Crystal & Space group & System & measured & Functional & Remark & Result \\
\hline
TiWGe$_2$Si$_2$ & C2, no. 5 & - & - & r2SCAN+rVV10+SOC & - & volume per atom 14.5 Å^3/atom \\
Cu$_2$ZnZrSe$_4$ & I$\bar{4}$, no. 82 & - & - & PET-OMAD-S (machine-learned potential) & - & incompressibility 67 GPa \\
Hf$_2$WPd & P4/mmm, no. 123 & +4.5% uniaxial strain along [110] & - & LDA & - & density of states within about 0.2 eV of the Fermi energy 0.744 states/eV per atom; mean carrier speed at the Fermi energy 3.863 10⁵ m/s \\
stannite Cu2CdSnSe4 & I-42m & +4.5% uniaxial strain along [001], other dimensions held & - & r²SCAN & - & lowest zone-center optical phonon frequency (negative if imaginary) 53.01 cm^-1 \\
B2 VRu & - & +3% biaxial strain in the (110) plane & - & SevenNet-l3i5 (machine-learned potential) & - & energy relative to the unstrained structure 15.30 meV atom⁻¹; average in-plane stress (tensile positive) 5.892 GPa \\
SiO$_2$ (silicon(IV) oxide) & I$\bar{4}$, no. 82 & - & SiO2 (P3221): volume 12.56 Å³/atom (298 K, diffraction) & HSE06 & - & volume per atom 16.3 Å^3/atom \\
SnSi$_4$C & Imm2, no. 44 & at 4 GPa & - & PBEsol & - & lowest zone-center optical phonon frequency (negative if imaginary) 77.00 cm^-1 \\
Ag$_2$CdI$_4$ (silver tetraiodocadmate) & I$\bar{4}$2m, no. 121 & +2.4% biaxial strain in the (100) plane & - & PET-OMat-S (machine-learned potential) & - & volume per atom 41.2 Å^3/atom \\
Lu$_3$GeSe$_2$ & Immm, no. 71 & - & - & PET-OMAD-S (machine-learned potential) & - & incompressibility 69 GPa \\
NaCd$_2$GaSe$_4$ & I$\bar{4}$2m, no. 121 & - & - & r²SCAN & - & ΔE$_f$ -0.88 eV/atom \\
LaCN$_2$Br & P2$_1$/m, no. 11 & - & - & HSE06 & - & theoretical E$_{gap}$ 4.58 eV \\
rhombohedral LaBiSc₂O₆ & R3 & fixed LaBiAl₂O₆ cell & - & HSE06 & - & theoretical E$_g$ (direct) 3.716 eV \\
L12 TiPd3 & Pm-3m & -0.75% biaxial strain in the (111) plane & unstrained TiPd3 (Pm-3m): a = 3.82 Å (diffraction) & r²SCAN & - & a 3.880 angstrom; volumetric mass density 10.44 g cm⁻³; mean nearest-neighbour distance 2.732 angstrom; shortest center-to-vertex distance in the Pd coordination polyhedron 2.732 angstrom; largest Pd–ligand distance in the first coordination shell 2.755 angstrom; (111) out-of-plane strain 0.506 % \\
NiCN$_2$ (nickel cyanamide) & P$\bar{6}$m2, no. 187 & at 16 GPa & - & r²SCAN & - & net spin moment 0.00 μB/atom \\
LaTi$_2$Zn & P4mm, no. 99 & - & - & r²SCAN & - & theoretical E$_{gap}$ 0.00 eV \\
Sr2CdO3 & Imm2 & +2.4% biaxial strain in the (001) plane, other dimensions held & - & PBEsol & doubtful: the cells may differ in a second way, such as a distortion that only some of them made, so their differences needn't come from the stated change & lowest zone-center optical phonon frequency (negative if imaginary) 68.26 cm^-1 \\